Computed values

With r²SCAN+D3, we obtain for TlAsSe2 (P21/c) a unit-cell edge length a of 6.271 Å, a cell length b of 23.760 Å, a c-axis lattice parameter of 12.475 Å and a lattice parameter β of 107.75 °. Calculations on In₄Te₃ (tetraindium tritelluride) (Pnnm, No. 58) with revPBE+D3 yield a unit-cell edge length a of 12.713 Å, a cell length b of 15.337 Å and a c-axis lattice parameter of 4.470 Å. Experimentally, it has a = 12.756, b = 15.63, c = 4.441 Å (diffraction, on the paper's own axes). With BLYP, we obtain for Heusler Ni₂MnIn a unit-cell edge length a of 6.163 Å. When it is measured, a = 6.067 Å (L2_1 Heusler, cubic, 293 K, X-ray diffraction). With BEEF-vdW, we obtain for monoclinic samaria a unit-cell edge length a of 14.458 Å, a cell length b of 3.638 Å, a c-axis lattice parameter of 8.951 Å and a lattice parameter β of 100.30 °. Experimentally, it has a = 14.16, b = 3.621, c = 8.84 Å (powder X-ray diffraction, on the paper's own axes).